First-principles data

## Ag1 Bi1 S2 in R-3m, No. 166
PBEsol results
volume: 21 Å³ per atom
experiment: Ag1 Bi1 S2 (P-3m1): volume 22.79 Å³/atom (diffraction)

## rock-salt KF
PBEsol results
volume: 19 Å³ per atom
experiment: volume 19.11 Å³/atom (diffraction)

## As3 Ga4 Sb1 in P3m1, No. 156
PET-OMAD-S (machine-learned potential) results
shear modulus (Hill average): 32.89 GPa
Young's modulus (Hill average): 83.09 GPa
elastic constant C11: 103.8 GPa
elastic constant C12: 40.05 GPa
elastic constant C13: 27.83 GPa
elastic constant C33: 127.3 GPa

## B2 YZn in Pm-3m, No. 221, +3% uniaxial strain along [001]
PBEsol results
resistivity times mean free path, ρλ (in the basal plane): 12.92 10⁻¹⁶ Ω m²
resistivity times mean free path, ρλ (along c): 8.807 10⁻¹⁶ Ω m²
energy relative to the unstrained cell: 2.685 meV/atom
uniaxial stress, positive in tension: 1.424 GPa

## chalcopyrite AgInTe<sub>2</sub>
r²SCAN results
computed band gap: 0.6 eV
experiment: band gap 0.95 eV (chalcopyrite, thermal gap at 0 K)

## Sr4SO3 in Pm-3m
PBE results
volume: 21 Å³ per atom

## Al2 Cu1 Pt1 in P2/m, No. 10
PET-OMAD-S (machine-learned potential) results
bulk modulus: 140 GPa

## sinoite (Si<sub>2</sub>N<sub>2</sub>O), at 8 GPa
r²SCAN results
mean electron mass: 0.46 electron masses